Calculated properties

| compound | space group | case | functional | remark | result | experiment |
|---|---|---|---|---|---|---|
| tetragonal TaNiAl2 (110) | P4/mmm, no. 123 | 6.0-Å-thick slab | TASK | - | density of states within about 0.2 eV of the Fermi level 0.585 states/eV per atom | - |
| GaAl2N3 | - | (010) film, about 14 Å thick ({110} on the underlying cubic axes) | HSEsol | - | electron affinity 2.88 eV | - |
| LiNbO3-type LiReO3 | - | neutral vacant rhenium site, supercell of 40 atoms | PBEsol | - | density of states within about 0.4 eV of the Fermi level 0.334 states/eV per atom | - |
| tetragonal Rh2AgSe4 | I4_1/amd, no. 141 | neutral rhodium interstitial, supercell of 28 atoms | r2SCAN | - | largest shift of a host atom 0.428 Å | - |
| tetragonal Y3Ni2Zn (101) | P4/mmm, no. 123 | 6.5-Å-thick slab | r2SCAN | - | work function 3.47 eV | - |
| cubic Fr2ScAgCl6 (110) | Fm-3m, no. 225 | 14.7-Å-thick slab | r2SCAN | - | ionization energy 6.95 eV | - |
| tetragonal iron digermanide | I4/mcm, no. 140 | substitutional osmium impurity at the iron site, 1 in every 8 substituted | PBEsol | - | density of states within about 0.4 eV of the Fermi level 0.549 states/eV per atom; spin polarisation near the Fermi level -28.75 %; net spin moment of the cell 8.171 μB; largest spin moment on one atom 1.355 μB | - |
| triclinic BiSb5Se6Te3 | P1, no. 1 | neutral vacant selenium site (site 4 of 6), supercell of 30 atoms | M08-HX | doubtful | calculated widest gap near the Fermi level 1.966 eV; calculated gap between filled and empty levels 1.966 eV | - |
| monoclinic Ga3Al5As8 | Pm, no. 6 | substitutional silicon impurity at the aluminum site (site 2 of 5), 1 in every 10 substituted | r²SCAN+rVV10 | - | substitution energy 2.14 eV | - |
| monoclinic MnCoPt2Ni2 (001) | P2/m, no. 10 | 6.3-Å-thick slab | HSE06 | - | work function 4.63 eV | - |
| Ga2AlIn3N6 | P1 | - | evGW@r²SCAN | - | calculated band gap 1.67 eV | - |
| InGaBi2 | C2/m | (110) surface, 4.3 Å film | r2SCAN | - | density of states within about 0.2 eV of the Fermi level 0.258 states/eV per atom | - |
| delafossite copper(I) gallium oxide | R-3m, no. 166 | - | HSE06 | - | calculated widest gap near the Fermi level 2.472 eV; calculated gap between filled and empty levels 2.472 eV | band gap = 2.55 eV (powder, optical absorption) |
| HfTa4VC4 | P2/m | N substituting for C (next to 2 Hf, 3 Ta and 1 V), 1 in 16 | SevenNet-0 (machine-learned potential) | - | substitution energy -1.14 eV | - |
| cubic WCr2 | Fd-3m, no. 227 | - | HSE03 | - | density of states within about 0.4 eV of the Fermi level 0.907 states/eV per atom | - |
| tetragonal CrMn2Ga (110) | P4/mmm, no. 123 | 4.0-Å-thick slab | PBEsol | doubtful | work function 4.81 eV | - |
| tetragonal Ru3IrCu2Al6 | P4mm, no. 99 | neutral vacant aluminum site (site 5 of 6), 48-atom simulation cell, with respect to the elemental phases | PBEsol | - | formation energy 1.39 eV | - |
| monoclinic WAlO4 | C2/m, no. 12 | - | HSE06 | - | lattice constant a 9.097 Å; lattice constant b 5.707 Å; lattice constant c 4.552 Å; density 7.730 g/cm³; mean distance to the nearest neighbour 1.897 Å; β of the conventional cell 92.38 ° | a = 9.069, b = 5.705, c = 4.541 Å (X-ray diffraction, on the paper's own axes), density = 7.69 g/cm³ (single crystal) |
| Ca2YAg | P4mm | neutral Ag vacancy, 32-atom cell, from the pure elements | HSE06 | doubtful: it includes the strain energy of another functional's geometry | formation energy 1.27 eV | - |
| rhombohedral Zr2FeAl3 | R-3m, no. 166 | neutral aluminum antisite on the zirconium site, supercell of 24 atoms | HSE06 | - | density of states within about 0.4 eV of the Fermi level 0.395 states/eV per atom; spin polarisation near the Fermi level 15.31 %; net spin moment of the cell 9.268 μB; largest spin moment on one atom 2.939 μB | - |
| TaWMo3N5 | P3m1 | neutral Ta-on-W antisite, 40-atom cell | r²SCAN+rVV10 | - | density of states within about 0.4 eV of the Fermi level 0.435 states/eV per atom | - |
| MgAg2TiSe4 | I-4 | - | r2SCAN | - | lowest optical phonon at the zone centre (negative if imaginary) 27.01 cm⁻¹ | - |
| hexagonal SrAu6Ga4 | P-6m2, no. 187 | substitutional indium impurity at the gallium site (9-fold site), 1 in every 12 substituted | MACE-MPA-0 (machine-learned potential) | - | substitution energy 0.16 eV | - |
| MgZnS2 | P-4m2 | In substituting for Mg, 1 in 8 | r2SCAN | - | net spin moment of the cell 0.926 μB; largest spin moment on one atom 0.235 μB | - |
| cubic Ba2CaSeO6 | Fm-3m, no. 225 | - | PBEsol | - | volume 13.6 Å³/atom | - |
| orthorhombic HfTi3V2Si4Ge2 | Pmm2, no. 25 | - | PBEsol | - | volume 14.5 Å³/atom | - |
| cubic Ag7In | Fm-3m, no. 225 | substitutional aluminum impurity at the indium site, 1 in every 4 substituted | r2SCAN | - | lattice constant a 8.257 Å; mean distance from the doped site to its 12 nearest neighbours 2.869 Å; change in volume per atom -1.126 % | - |
| tetragonal CuZrP2 (100) | P4/nmm, no. 129 | 3.6-Å-thick slab | PBEsol | doubtful | density of states within about 0.2 eV of the Fermi level 0.559 states/eV per atom | - |
| rhombohedral Sb2STe2 | R-3m, no. 166 | 2D slab, 2L | HISS | - | calculated smallest direct gap 1.036 eV; hole mass (harmonic mean over directions) 0.826 m_e | - |
| tetragonal RbAgI2 | I-4m2, no. 119 | substitutional chlorine impurity at the iodine site, 1 in every 18 substituted | HSE06 | - | lattice constant a 4.557 Å; lattice constant c 15.26 Å; mean distance from the doped site to its 2 nearest neighbours 2.669 Å; change in volume per atom -1.436 % | - |
| rhombohedral SrMnF6 | R-3m, no. 166 | substitutional sulfur impurity at the fluorine site, 1 in every 24 substituted | r2SCAN | doubtful: the run may have ended in a false, metastable or unconverged electronic or spin state | calculated widest gap near the Fermi level 1.360 eV; calculated gap between filled and empty levels 1.360 eV | - |
| tetragonal Fe2PtPdNi2 (110) | P4/mmm, no. 123 | 7.4-Å-thick slab | WC | - | work function 4.54 eV | - |